Q: What does PBE+D3(BJ) give for I-aurous bromide (+2% biaxial strain in (110), no Poisson relaxation) (remark: without LO-TO splitting)?
A: The maximum zone-center phonon frequency (no LO-TO splitting) is 231 cm-1.

Task: estimate the PET-OMAD-S (machine-learned potential) result for SnSiC2 in R3m (+2.4% biaxial strain in the (0001) plane, other dimensions held) (remark: without LO-TO splitting).
Answer: maximum zone-center phonon frequency (no LO-TO splitting) 759 cm-1

Q: What does SevenNet-0 (machine-learned potential) give for GeSnO3 in Amm2 (remark: without LO-TO splitting)?
A: The maximum zone-center phonon frequency (no LO-TO splitting) is 657 cm-1.

Task: estimate the GFN1-xTB (tight binding) result for Ge5Si3 in P3m1 (-1.6% uniaxial strain along [11-20]) (remark: without LO-TO splitting).
Answer: maximum zone-center phonon frequency (no LO-TO splitting) 440 cm-1

Task: estimate the EAM (force field) result for L12 FePt<sub>3</sub> in Pm-3m, cubic (remark: not the ground state; without LO-TO splitting).
Answer: maximum zone-center phonon frequency (no LO-TO splitting) 203 cm-1

Q: What does GGA-PBEsol give for defect chalcopyrite cadmium indium telluride (uniaxial ε_[001] = +1.6%, ε<sub>⊥</sub> = 0) (remark: without LO-TO splitting)?
A: The maximum zone-center phonon frequency (no LO-TO splitting) is 171 cm-1.
Experimentally, unstrained CdIn2Te4 (I-42m) has a highest zone-centre phonon of 169 cm⁻¹ (infrared reflectivity).

Task: estimate the SevenNet-0 (machine-learned potential) result for In<sub>2</sub>GaSb<sub>2</sub>As in P3m1, trigonal (remark: without LO-TO splitting).
Answer: maximum zone-center phonon frequency (no LO-TO splitting) 188 cm-1

Task: estimate the rVV10 result for SnPbSeTe in R3m, rhombohedral (remark: without LO-TO splitting).
Answer: maximum zone-center phonon frequency (no LO-TO splitting) 120 cm-1

Q: What does MACE-MPA-0 (machine-learned potential) give for MgPb<sub>2</sub>Se<sub>2</sub>Te in Imm2, orthorhombic (remark: without LO-TO splitting)?
A: The maximum zone-center phonon frequency (no LO-TO splitting) is 201 cm-1.

Task: estimate the PET-MAD-S 1.6 (machine-learned potential) result for In<sub>4</sub>AlBN<sub>6</sub> in P3m1, trigonal (remark: without LO-TO splitting).
Answer: maximum zone-center phonon frequency (no LO-TO splitting) 1199 cm-1

Task: estimate the GGA-PBE result for Ba<sub>2</sub>YNbO<sub>6</sub> (barium yttrium niobate) in Fm-3m, cubic (remark: without LO-TO splitting).
Answer: maximum zone-center phonon frequency (no LO-TO splitting) 775 cm-1
Experiment gives it a highest zone-centre phonon of 806 cm⁻¹ (powder, Raman).

Task: estimate the GGA-PBEsol result for hexagonal lanthanum sesquioxide in P-3m1, trigonal (at p = 6 GPa) (remark: without LO-TO splitting).
Answer: maximum zone-center phonon frequency (no LO-TO splitting) 456 cm-1
Experimentally, La2O3 (P-3m1) at ambient pressure has a highest zone-centre phonon of 408 cm⁻¹ (single crystal, Raman spectroscopy).

Q: What does GFN1-xTB (tight binding) give for ordered Sn<sub>0.2</sub>Si<sub>0.3</sub>Ge<sub>0.5</sub> in I-4m2, tetragonal (remark: without LO-TO splitting)?
A: The maximum zone-center phonon frequency (no LO-TO splitting) is 338 cm-1.

Task: estimate the GGA-PBE result for BiGaN<sub>2</sub> in P3m1, trigonal (remark: without LO-TO splitting).
Answer: maximum zone-center phonon frequency (no LO-TO splitting) 534 cm-1

Q: What does GFN1-xTB (tight binding) give for TiGe<sub>3</sub>C<sub>4</sub> in P3m1, trigonal (remark: without LO-TO splitting)?
A: The maximum zone-center phonon frequency (no LO-TO splitting) is 739 cm-1.

Q: What does SevenNet-0 (machine-learned potential) give for Mg<sub>2</sub>Bi in P6/mmm, hexagonal (remark: doubtful: it relaxed to a cell whose proportions differ from the given one's by over 8%; without LO-TO splitting)?
A: The maximum zone-center phonon frequency (no LO-TO splitting) is 196 cm-1.

Task: estimate the SCC-DFTB (tight binding) result for hexagonal diamond Si in P63/mmc (-0.5% biaxial strain in the (10-10) plane) (remark: without LO-TO splitting).
Answer: maximum zone-center phonon frequency (no LO-TO splitting) 510 cm-1
Experimentally, unstrained Si (4-layer polytype, P63/mmc) has a highest zone-centre phonon of 516 cm⁻¹ (powder, Raman at room temperature).

Task: estimate the SevenNet-0 (machine-learned potential) result for V3Mo in Fm-3m (remark: without LO-TO splitting).
Answer: maximum zone-center phonon frequency (no LO-TO splitting) 164 cm-1

Q: What does GGA-PBEsol give for tetragonal CsO2 in I4/mmm (-2% biaxial strain in the (001) plane) (remark: without LO-TO splitting)?
A: The maximum zone-center phonon frequency (no LO-TO splitting) is 1190 cm-1.
In experiments on unstrained CsO2 (I4/mmm), the highest zone-centre phonon is 1134 cm⁻¹ (powder, 295 K, Raman).

Q: What does PET-OMAD-S (machine-learned potential) give for CdHg3S2Se2 in P3m1 (remark: without LO-TO splitting)?
A: The maximum zone-center phonon frequency (no LO-TO splitting) is 269 cm-1.

Q: What does LDA give for Hg2SSe in P3m1 (remark: without LO-TO splitting)?
A: The maximum zone-center phonon frequency (no LO-TO splitting) is 278 cm-1.

Task: estimate the rVV10 result for CrNbS<sub>4</sub> in P-6m2, hexagonal (at p = 8 GPa) (remark: doubtful; without LO-TO splitting).
Answer: maximum zone-center phonon frequency (no LO-TO splitting) 456 cm-1

Q: What does GGA-PBEsol give for W<sub>3</sub>Re in Immm, orthorhombic (uniaxial ε_[001] = +4.5%, ε<sub>⊥</sub> = 0) (remark: without LO-TO splitting)?
A: The maximum zone-center phonon frequency (no LO-TO splitting) is 184 cm-1.

Q: What does LDA give for 2H-tungsten(IV) selenide in P6<sub>3</sub>/mmc, hexagonal (remark: without LO-TO splitting)?
A: The maximum zone-center phonon frequency (no LO-TO splitting) is 306 cm-1.
In the lab, it shows a highest zone-centre phonon of 310 cm⁻¹ (resonant Raman scattering).